First-principles data

* GeSc2SeTe3 in Imm2, orthorhombic, (010) surface, 14.5 Å film: HSE06 VBM depth below vacuum 4.82 eV
* Au4Cu in R-3m, (10-11) surface, 10.1 Å film: SevenNet-l3i5 (machine-learned potential) γ_surf 0.89 J/m2 [observed: Cu0.2Au0.8 (alloy): mean surface energy 1.14 J/m² (1123 K)]
* LiCu2Sn in P6_3/mmc, hexagonal: LDA length of lattice vector a 4.207 Å, length of lattice vector c 7.433 Å, density 7.366 g cm⁻³, mean nearest-neighbour distance 2.453 Å, minimum atomic pair distance r_min 2.385 Å [observed: a = 4.303, c = 7.637 Å (ReB3 type superstructure, X-ray powder diffraction)]
* HfVS4 in C2/m, monoclinic: PBE+D3(BJ) volume per atom 19.0 Å³ per atom
* B33 HfNi in Cmcm, orthorhombic, (010) surface, 14.6 Å film: PBEsol electron work function 3.94 eV
* HfZrS4 in P2/m, sheet, 1 layer: SCAN calculated band gap E_g 1.43 eV
* NiCu3 in Pmmm, orthorhombic, (110) surface, 8.3 Å film: PBEsol (remark: doubtful) mean density of states in a window of roughly ±0.2 eV centred on E_F 0.643 states/eV per atom
* MgDy in Pm-3m, cubic: PET-OMat-S (machine-learned potential) volume per atom 27.0 Å³ per atom [observed: volume 27.13 Å³/atom (diffraction)]
* AlB2-type YB2 in P6/mmm, C substituting for B, under -1% of biaxial strain in the (0001) plane, 1 in 16: LDA (remark: doubtful: it includes the strain energy of another functional's geometry) energy of substitution 0.56 eV
* NbVMoO8 in Cm, monoclinic, F replacing O (site 5 of 8), 6.25% F: r2SCAN net spin magnetization integrated over the cell 0.999 μ_B, highest spin moment of any atom 0.882 μ_B
* tetragonal γ-LiAlO2, (001) surface, 4.7 Å film: SevenNet-l3i5+D3(BJ) (machine-learned potential) γ_surf 1.94 J/m2
* MgNi4S8 in R-3m, neutral S vacancy (3-fold site), 26-atom cell, from the pure elements: r2SCAN energy of formation 0.60 eV
* MnP-type PdSi in Pnma, (010) surface, 5.2 Å film: PBEsol γ_surf 1.55 J/m2
* SnSiO4 in P-42_1m, tetragonal, (100) surface, 4.5 Å film: PBEsol mean nearest-neighbour distance 1.695 Å, distance between the top and bottom atomic planes of the slab 4.031 Å, minimum atomic pair distance r_min 1.634 Å
* Sc2CSe in P3m1, trigonal: PBE length of lattice vector a 3.821 Å, length of lattice vector c 6.771 Å, density 3.509 g cm⁻³, mean nearest-neighbour distance 2.246 Å, minimum atomic pair distance r_min 2.059 Å
* CdGa2Se4 in C2, monoclinic, under +1.5% of biaxial strain in the (110) plane: PBE calculated largest spacing between adjacent energy levels near the Fermi level 1.242 eV, calculated HOMO-LUMO gap 1.242 eV [observed: unstrained CdGa2Se4 (I-4): band gap 2.43 eV]
* RuAsP in Pmn21: PBEsol minimum optical phonon frequency ω_min at the Γ point (imaginary modes negative) 136.1 cm^-1
* HfO2 in Pbca, orthorhombic, (001) surface, 10.1 Å film: PBEsol calculated smallest direct gap 3.455 eV [observed: bulk HfO2 (phase not stated): smallest direct gap 5.9 eV]
* AlGaAsSb in Pm: LDA calculated band gap E_g 0.00 eV
* Nb2WMo2 in C2/m, (110) surface, 4.2 Å film: PBEsol γ_surf 3.07 J/m2
* Cd2HgCl6, neutral Cl vacancy (next to 3 Cd) in a sheet, 27-atom cell: LDA calculated largest spacing between adjacent energy levels near the Fermi level 2.389 eV, calculated HOMO-LUMO gap 0.000 eV
* Fe2NiPt5 in I4/mmm, tetragonal: PET-OMat-S (machine-learned potential) ΔE_f -0.21 eV atom⁻¹
* MgZnGe2O6 in R3, rhombohedral: PBE length of lattice vector a 5.023 Å, length of lattice vector c 14.02 Å, density 5.381 g cm⁻³, mean nearest-neighbour distance 1.922 Å, avg. distance from Ge to its 6 NNs 1.932 Å
* In2AlN3 in P3m1, trigonal: HSE06@PBE calculated largest spacing between adjacent energy levels near the Fermi level 1.237 eV, calculated HOMO-LUMO gap 1.237 eV
* InGa2P3 in P6_3mc, hexagonal: PBEsol volume per atom 21.8 Å³ per atom
* SnSi2N4 in Pm, monoclinic: r2SCAN ΔE_f -0.60 eV atom⁻¹
* Li3Mo2AlO6 in C2/m, monoclinic, (100) surface, 9.0 Å film: LDA mean density of states in a window of roughly ±0.2 eV centred on E_F 0.340 states/eV per atom
* SnGeSi2O8 in C2: PBE (remark: doubtful: it includes the strain energy of another functional's geometry) ΔE_f -2.05 eV atom⁻¹
* W2S3Se in P3m1, neutral Se-on-W antisite (next to 3 S and 3 Se), 24-atom cell, from the pure elements: PBE+D3(BJ) energy of formation 5.75 eV
* SrLi4CTe in R3m, (11-20) surface, 4.3 Å film: LDA (remark: doubtful: the cells may differ in a second way, such as a distortion that only some of them made, so their differences needn't come from the stated change) VBM depth below vacuum 2.72 eV
* tetragonal Pt2Si, (101) surface, 9.8 Å film: PBE γ_surf 1.32 J/m2
* cubic CaZrO3: PBE calculated band gap E_g 3.30 eV